DFT results

DFT (PBEsol) run on B2 CoGa in Pm-3m, (110) surface, 12.2 Å film finished: density of states N(E) averaged over approximately EF ± 0.2 eV = 0.608 states/eV per atom
r2SCAN+SOC run on monoclinic C5Ta4Zr in No. 12, Mo-on-Ta substitution (site 2 of 2), 1 in 12 (remark: doubtful: it includes the strain energy of another functional's geometry) finished: substitutional energy = 1.55 eV
SevenNet-0 (machine-learned potential) run on CaSnO3 in R-3 finished: cell volume per atom = 13.9 Å³/atom [lab value: volume = 13.29 Å³/atom (diffraction)]
r2SCAN meta-GGA run on rhombohedral AlPPt2Ti2 in No. 160, Co-on-Pt substitution (next to 1 Al, 3 P and 4 Ti), 1 in 8 finished: substitutional energy = 1.09 eV
DFT (PBE) run on SSe3Sn2, vanadium-on-Sn substitution (next to 6 Se) in a sheet, 1 in 12 finished: largest local magnetic moment (spin contribution) = 1.018 Bohr magnetons
HSE06@PBE run on orthorhombic BiNaS2(010) in No. 43, 8.7 Å film finished: calculated E_gap = 1.32 eV [lab value: BiNaS2 (alloy, Fm-3m): band gap = 1.4 eV (nanostructure, optical absorption)]
DFT (PBE) run on tetragonal LaPd2Sb2 in No. 129 finished: density of states N(E) averaged over approximately EF ± 0.2 eV = 0.401 states/eV per atom
PET-OMAD-S (machine-learned potential) run on tetragonal PbSe5Sn4 in No. 139 finished: E_form = -0.46 eV atom⁻¹
DFT-LDA run on trigonal SSeSn in No. 156 finished: cell volume per atom = 23.2 Å³/atom
PET-MAD-S 1.6 (machine-learned potential) run on monoclinic GaIn3Se2Te2(100) in No. 5, 8.1 Å film (remark: doubtful: the cells may differ in a second way, such as a distortion that only some of them made, so their differences needn't come from the stated change) finished: specific surface energy = 0.12 J m-2
PET-OMat-S (machine-learned potential) run on GaAlP2 in P3m1 finished: cell volume per atom = 20.9 Å³/atom
DFT (PBE) run on tetragonal Ga3S4Sb(100) in No. 139, 8.2 Å film (remark: doubtful) finished: density of states N(E) averaged over approximately EF ± 0.2 eV = 0.395 states/eV per atom
rSCAN run on R8 Ge, Al at a substitutional site (site 1 of 2), 1 in 32 (remark: doubtful: it includes the strain energy of another functional's geometry) finished: substitutional energy = 0.16 eV
r2SCAN meta-GGA run on CsCl-type IK(110), 6.1 Å film finished: E_vac − E_CBM = 1.51 eV [lab value: IK (Fm-3m): electron affinity = 1.1 eV]
TPSS run on diamond cubic Si finished: calculated widest gap in the density of states around EF = 0.664 eV, calculated energy gap between occupied and unoccupied states = 0.664 eV [lab value: band gap = 1.1 eV (diamond structure, 0 K)]
DFT-LDA run on NiZnSn2 in P-3m1 finished: density of states N(E) averaged over approximately EF ± 0.2 eV = 0.390 states/eV per atom, mean Fermi speed = 8.832 10⁵ m/s
DFT (PBEsol) run on L10 FePd(110), 7.6 Å film finished: work function φ = 4.66 eV
DFT (PBEsol) run on TaSbO5 in Amm2, neutral O vacancy (next to 2 Sb), 28-atom cell, from the pure elements (remark: doubtful) finished: defect formation energy = 2.38 eV
DFT (PBE) run on orthorhombic B2MnV(010) in No. 38, 9.0 Å film (remark: doubtful) finished: net magnetic moment μ = 0.32 Bohr magnetons per atom
DFT (PBEsol) run on MoSSe, neutral S monovacancy in a sheet, 36-atom cell (remark: doubtful) finished: E_vac − E_CBM = 4.18 eV
DFT-LDA run on rhombohedral CGe(11-20) in No. 166, 13.0 Å film (remark: doubtful: it includes the strain energy of another functional's geometry) finished: specific surface energy = 1.89 J m-2
DFT (PBEsol) run on Ag2Al2Se3S in C2 finished: mean Se–neighbor distance (4 nearest neighbors) = 2.515 Å, mean S–neighbor distance (4 nearest neighbors) = 2.381 Å
DFT-LDA run on 15R-ZnS in R3m, (11-20) surface, 5.8 Å film finished: E_vac − E_CBM = 3.76 eV [lab value: ZnS (cubic, F-43m): electron affinity = 3.9 eV (298 K)]
MEAM (force field) run on L10 FeNi(110) in No. 123, 7.0 Å film finished: specific surface energy = 2.09 J m-2